Compound	Symmetry	System	Functional	Energy above the Pourbaix hull at pH = 2 and E = 0.5 V [eV per atom]	Fraction of non-O, non-H atoms dissolved or released as gas at pH 2 and 0.5 V [%]	Volume of O-bearing solid corrosion products normalized to the volume of material consumed (pH 2, 0.5 V)
Ga1 Rh1 Ti6	Pmna, no. 53	pH: 2	a Pourbaix diagram (r2SCAN, with tabulated energies of ions and oxides)	4.70	12	1.5